Computed values

monoclinic RuIrSbTeS$_{2}$ (P2$_{1}$), neutral V$_\text{S}$ center
functional: r²SCAN+rVV10
vacancy-induced Δμ$_{tot}$: 0.00 μB

Ba2C3 (C2/m)
functional: r2SCAN
D$_{calc}$: 4.39 g cm⁻³
cohesive energy: 5.52 eV per atom

pyrochlore Ho$_{2}$Mn$_{2}$O$_{7}$
functional: r²SCAN+U
V/N: 10.9 Å³/atom

trigonal Li$_{2}$CaHgAl$_{6}$Si$_{6}$O$_{24}$ (P$\bar{3}$)
functional: r2SCAN
elastic shear modulus: 26 GPa
modulus of elasticity in tension: 71 GPa

rhombohedral zinc dibromide (ZnBr$_{2}$) (R$\bar{3}$m)
functional: HSE06
calculated minimum direct energy gap: 4.62 eV

rhombohedral Zn$_{11}$Fe$_{6}$Ti$_{6}$O$_{32}$ (R3)
functional: r²SCAN+U
D$_{calc}$: 5.13 g cm⁻³
decomposition energy ΔE$_{d}$ (compound minus competing phases): 46 meV/atom

orthorhombic MgGa$_{4}$GeP$_{6}$ (C222)
functional: HSE06
calculated minimum direct energy gap: 1.95 eV
calculated band gap in the presence of spin-orbit coupling: 1.90 eV

tetragonal KCoO$_{2}$ (P4/nmm)
functional: r2SCAN
elastic shear modulus: 23 GPa
modulus of elasticity in tension: 62 GPa

tetragonal MgSnAs$_{2}$ (P$\bar{4}$m2)
functional: HSE06+D3
total magnetic moment per atom: 0.00 μB per atom

Ti2AlB6 (P6/mmm)
functional: r2SCAN
ΔE$_{f}$: -0.72 eV per atom

CaZn2P2 (P-3m1), (01-11) surface
functional: r2SCAN
ionization potential (IP): 4.00 eV
experimental value: CaZn2P2 (P-3m1): ionisation energy = 5 eV (powder, photoelectron yield spectroscopy)

trirutile nickel tantalate (110), slab: large
functional: the study of adsorption in HSE06 (starting from r²SCAN's structures)
energy of adsorption of CO from the Heyd–Scuseria–Ernzerhof (HSE06) functional: -0.62 eV

monoclinic Mo$_{3}$OS$_{5}$ (Cm)
functional: r2SCAN
total magnetic moment per atom: 0.00 μB per atom

K2HF (R-3m)
functional: r2SCAN
STH binding energy: 0.99 eV
STH level depth: 4.42 eV

cubic Zr$_{15}$WN$_{16}$ (Im$\bar{3}$m)
functional: r2SCAN
total magnetic moment per atom: 0.00 μB per atom

hexagonal SrIn$_{2}$As$_{2}$ (P6$_{3}$/mmc)
functional: the study of doping limits (r²SCAN, against HSE06's band edges)
p-type Fermi-level pinning energy above the valence-band maximum: -1.11 eV
upper limit of the Fermi level under n-type doping, measured down from the CBM: -0.61 eV